Y3InN (space group Pm-3m, #221), biaxial ε∥ = +0.75%, (001) plane | DFT (PBEsol) | ρλ along the c-axis 23.44 10⁻¹⁶ Ω m² | energy difference ΔE with respect to the unstrained lattice 1.627 meV/atom | average in-plane normal stress (+ tensile, − compressive) 1.563 GPa
wurtzite CdS (space group P63mc, #186) | B3LYP | computed band gap 2.54 eV [experiment: band gap = 2.42 eV (bulk)]
MgP4 (space group P21/c) | vdW-DF3-opt2 | computed band gap 0.53 eV
ScZrRuCo (space group P4mm), +1.2% biaxial strain in the (100) plane | DFT (PBEsol) | average DOS within approximately ±0.2 eV of the Fermi level 0.427 states/eV per atom | average electron speed at the Fermi level 3.363 10⁵ m/s | energy difference ΔE with respect to the unstrained lattice 4.655 meV/atom | average in-plane normal stress (+ tensile, − compressive) 3.833 GPa
Mg2Nb2O7 (space group C2/m) | DFT (PBEsol) | wavenumber of the lowest-lying optical phonon at the Brillouin zone centre (negative if imaginary) 31.91 cm⁻¹ | one-third of the trace of the high-frequency dielectric tensor 3.750 | orientationally averaged refractive index in the long-wavelength limit 1.937
Cu2Ga2STe3 (space group C2, #5), under +5.4% shear between [100] and [010] | DFT (PBEsol) | computed band gap 0.30 eV
ScTiP2 (space group R-3m, #166), external pressure of 20 GPa | hybrid DFT (HSE06) (remark: without LO-TO splitting) | ω_max(Γ) 464 cm⁻¹
CuCdAlS3 (space group Cm, #8), biaxial ε∥ = +1%, (001) plane | DFT (r2SCAN) | computed band gap 1.07 eV
Ir4N (space group Pm-3m) | DFT (PBEsol) | heat of formation 0.78 eV per atom
Zn4SeS2Te (space group Pmm2, #25) | DFT (LDA) | VRH shear modulus G 18.07 GPa | Hill-averaged Young's modulus 44.48 GPa | maximum zone-centre phonon frequency ω_max of the modelled cell 302.5 cm⁻¹ | mixing energy relative to Zn4Se3Te and Zn4S3Te in the Pmm2 structure 4.778 meV/atom | νH 0.231
Mg5S2Te3 (space group I-4m2, #119), under +3.6% shear between [110] and [001] | DFT (PBEsol) (remark: without LO-TO splitting) | ω_max(Γ) 331 cm⁻¹
SrPdAl3 (space group Fmm2) | hybrid DFT (HSE06) | volume 20.9 Å³ per atom
MnPd2 (space group Immm, #71) | DFT (PBEsol) (remark: not the ground state) | νH 0.366 | longitudinal sound speed in the polycrystalline material 4.600 km/s | polycrystalline transverse sound velocity 2.116 km/s | ΘD (elastic) 291.7 K
SnSiGe3 (space group C2/m) | PET-OMAD-S (machine-learned potential) | longitudinal sound speed in the polycrystalline material 4.575 km/s | polycrystalline transverse sound velocity 2.547 km/s | ΘD (elastic) 291.8 K
AcCuOTe (space group P4/nmm), +1% biaxial strain in the (001) plane | DFT (r2SCAN) | wavenumber of the lowest-lying optical phonon at the Brillouin zone centre (negative if imaginary) -25.16 cm⁻¹ | one-third of the trace of the high-frequency dielectric tensor 7.409 | orientationally averaged refractive index in the long-wavelength limit 2.722
GaN, biaxial ε∥ = +2%, (10-10) plane | GFN1-xTB (tight binding) | volume 13.3 Å³ per atom [experiment: unstrained GaN (P63mc): volume = 11.52 Å³/atom (diffraction)]
SrHe2TiF6 (space group Fm-3m, #225) | DFT (r2SCAN) | volume 15.8 Å³ per atom
Y2PdAuAl4 (space group Amm2) | HSEsol | average DOS within approximately ±0.2 eV of the Fermi level 0.199 states/eV per atom
Cs2YbCl4 (space group I4/mmm), -0.75% biaxial strain in the (001) plane | SevenNet-0+D3(BJ) (machine-learned potential) (remark: without LO-TO splitting) | ω_max(Γ) 248 cm⁻¹
Ti4V (space group I4/m, #87) | DFT (r2SCAN) | volume 16.5 Å³ per atom
Nb2Ti3Ir (space group R-3m), on the lattice of Zr2Ti3Ir | DFT (r2SCAN) | average nearest-neighbor distance ⟨dNN⟩ 2.709 Å | average distance from the Nb site to its 16 nearest neighbors 3.196 Å
HgZn4STe4 (space group R3m), +1% uniaxial strain along [1-100] | r²SCAN+D3(BJ) | energy difference ΔE with respect to the unstrained lattice 0.496 meV/atom | uniaxial tensile stress (negative in compression) 0.577 GPa
TiW (space group Cmmm, #65) | DFT (PBEsol) | volume 15.6 Å³ per atom
Sb2Al3P5 (space group I-4m2), at 3 GPa | DFT (LDA) (remark: without LO-TO splitting) | ω_max(Γ) 475 cm⁻¹